Simulation summary

CdHg5S5Se (P3m1) | M06-HF | calculated direct band gap: 5.074 eV
ordered InP0.5As0.5 (Pm), (100) in-plane biaxial strain of +1.5%, no out-of-plane cell relaxation | HSE | calculated direct band gap: 0.678 eV
Cd2Pb3O8 (C2/m) | GGA-PBEsol (remark: doubtful: the gap is so narrow that the bands may be crossed or inverted) | calculated direct band gap: 0.091 eV
InSH (Pm), uniaxial strain ε = +1% along [001] | HSE06+D3 | calculated direct band gap: 2.562 eV | directionally averaged hole effective mass (harmonic mean): 2.675 m₀ | strain energy per atom: 0.344 meV per atom | axial stress under uniaxial loading (tensile positive): 0.576 GPa
Zn4TaNbO9 (P3c1) | DD-r2SCANH | calculated direct band gap: 5.118 eV
ilmenite-type LiNbO3 (R-3), uniaxial strain ε = +1.5% along [1-100] | RS-DDH | calculated direct band gap: 6.122 eV; vs expt.: unstrained LiNbO3 (R3c): smallest direct gap 3.9 eV (single crystal, 298 K, direct transition)
Ra4SrTe5 (R-3m) | HSE | calculated direct band gap: 2.893 eV
Nb2O5 (P-1), at 8 GPa | DD-RSH-CAM | calculated direct band gap: 4.351 eV; vs expt.: Nb2O5 (orthorhombic, Pbam) at ambient pressure: band gap 3.5 eV
Na2H4AlO4Cl (P4/nmm) | evGW0@r2SCAN | calculated direct band gap: 8.277 eV
Pb2MgZnTe4 (Pm) | DSH | calculated direct band gap: 2.518 eV
Ag2ZnSiS4 (Pc), +0.5% uniaxial strain along [001] | r²SCAN | calculated direct band gap: 2.352 eV; vs expt.: unstrained Ag2ZnSiS4 (Pc): optical gap 3.28 eV (at an unstated temperature, by diffuse reflectance spectroscopy)
NaBiS2 (R-3m), cell parameters taken from AgBiS2 | GGA-PBEsol | calculated direct band gap: 1.235 eV; vs expt.: NaBiS2 (alloy, Fm-3m): band gap 1.4 eV (nanostructure, optical absorption)